Computed values

ωB97X predicts that MoO₆W [R3m] (+2% uniaxial strain along [0001]) has a calculated min. direct gap of 8.903 eV, an E(ε) − E(0) of 2.403 meV per atom and a stress along the uniaxial loading direction (positive for tension) of 2.914 GPa.
HSE06 predicts that AlNbNiRu [F-43m] has a formation energy from the elements of -0.53 eV per atom.
r²SCAN gives Nb₂TaW₃ [P4/mmm] an atomic volume of 16.8 Å³ per atom.
r²SCAN predicts that AlAs₄B₃ [R3m] (at 10 GPa) has a relative change in volume ΔV/V0 of -7.396 %.
GFN1-xTB (tight binding) predicts that Al₅As₃InP₃ [P3m1] (-3% biaxial strain in the (0001) plane, other dimensions held) has a lowest Γ-point phonon frequency excluding acoustic modes (imaginary reported as negative) of -29.03 cm-1.
mTASK predicts that Y2Pt2Cd [C2/m] has a D(E) averaged from about 0.4 eV below to about 0.4 eV above EF of 0.497 states/eV per atom.
HSE12s gives MgPtCuGa [F-43m] a calculated electronic band gap of 0.00 eV.
PBEsol predicts that Ga₂Y [P6₃/mmc] (on the lattice of CaGa2) has a D(E) averaged from about 0.4 eV below to about 0.4 eV above EF of 0.436 states/eV per atom, a Γ-point frequency of the computational cell's topmost phonon branch of 215.8 cm-1, a direction-averaged ωp of 4.985 eV, a basal-plane Drude plasma energy ħω_p of 4.691 eV, a c-axis Drude plasma frequency of 5.527 eV and a ρ0λ averaged over transport directions of 14.28 10⁻¹⁶ Ω m².
r²SCAN predicts that O₂SSb₂ [Pnnm] has an electron effective mass m* of 0.24 m0.
PBEsol predicts that CaO₂Sr [R-3m] (-4.5% biaxial strain in the (11-20) plane) (remark: without LO-TO splitting) has a highest Γ-point phonon frequency of 484 cm-1.
r2SCAN+D3(BJ) predicts that BrHgI₂ [P1] has a Γ-point frequency of the computational cell's topmost phonon branch of 230.4 cm-1.
PBEsol predicts that monoclinic tungsten diphosphide (+1.5% uniaxial strain along [100]) has an atomic volume of 14.5 Å³ per atom. In the lab, unstrained WP2 (C2/m) shows a volume of 14.60 Å³/atom (diffraction).